{"compound": "Mg2AlSbN4", "space_group": "#31", "system": "+0.75% uniaxial strain along [001]", "method": "r2SCAN meta-GGA", "volume [Å³/atom]": 12.6}
{"compound": "ScBi2Se4", "space_group": "R-3m", "method": "DFT-LDA", "volume [Å³/atom]": 24.9}
{"compound": "Fe4Ni2GaSn", "space_group": "#115", "method": "DFT (PBEsol)", "volume [Å³/atom]": 12.2}
{"compound": "Sr3V2O8", "space_group": "#5", "system": "+1.6% biaxial strain in the (001) plane", "method": "DFT (PBEsol)", "volume [Å³/atom]": 14.2, "lab value": "unstrained Sr3V2O8 (R-3m): volume = 14.10 Å³/atom (diffraction)"}
{"compound": "Zr4Ni4Si3Ge", "space_group": "#6", "method": "r2SCAN meta-GGA", "volume [Å³/atom]": 15.0}
{"compound": "MgNb2B6", "space_group": "#191", "method": "TPSS", "volume [Å³/atom]": 9.2}
{"compound": "YScInN3", "space_group": "#44", "method": "PET-OMAD-S+D3(BJ) (machine-learned potential)", "volume [Å³/atom]": 12.4}
{"compound": "Cd2SnZn2Te5", "space_group": "#1", "system": "Cm order with 37% unlike pairs", "method": "DFT (PBEsol)", "volume [Å³/atom]": 32.2}